We ran DFT-PBE on Ge$_2$TaZr (Pmm2) (-2.4% uniaxial deformation along [010], cell otherwise fixed) and found that its density of states N(E) averaged over approximately E$_F$ ± 0.2 eV is 0.524 states/eV per atom, its E(ε) − E(0) is 8.860 meV/atom and its uniaxial stress (tension positive) is -6.651 GPa. We ran DFT-PBEsol on Al$_2$LuO$_6$Y (R3) (in the LuBiAl$_2$O$_6$ lattice) and found that its calculated direct gap E$_g$,dir is 4.877 eV. When C$_5$MoSi$_4$ (P3m1) (+2.4% axial strain in the [11$\bar{2}$0] direction) is calculated with DFT-PBEsol, the unit cell dimension a is 3.097 angstrom, the c lattice constant is 13.05 angstrom, the ρ is 4.051 g/cm^3, the mean NN distance is 1.902 angstrom, the shortest C–neighbor distance in the first coordination shell is 1.887 angstrom and the longest C–X distance (X = first-shell neighbor) is 2.088 angstrom. We ran DFT (LDA) on C$_2$SiTi (P3m1) (-1% equibiaxial strain in (0001)) and found that its E(ε) − E(0) is 2.971 meV/atom and its average in-plane normal stress (+ tensile, − compressive) is -4.248 GPa. When Cd$_2$Se$_2$SnTe (P3m1) is calculated with DFT (LDA), the E$_{form}$ is -0.37 eV atom⁻¹. We ran revPBE on ordered CdS$_{0.25}$Se$_{0.75}$ (Cm) (remark: doubtful: it includes the strain energy of another functional's geometry) and found that its E$_{form}$ is -0.54 eV atom⁻¹. We ran DFT (LDA) on AlB2-type YB2 (P6/mmm) (+2% biaxial strain in the (0001) plane) and found that its mean atomic volume is 11.9 Å³/atom. Experiment gives unstrained YB2 (P6/mmm) a volume of 12.12 Å³/atom (diffraction). We ran DFT-PBE on T2-phase sodium niobium oxide (+1% equibiaxial strain in (110)) and found that its E(ε) − E(0) is 2.817 meV/atom and its average in-plane normal stress (+ tensile, − compressive) is 3.986 GPa.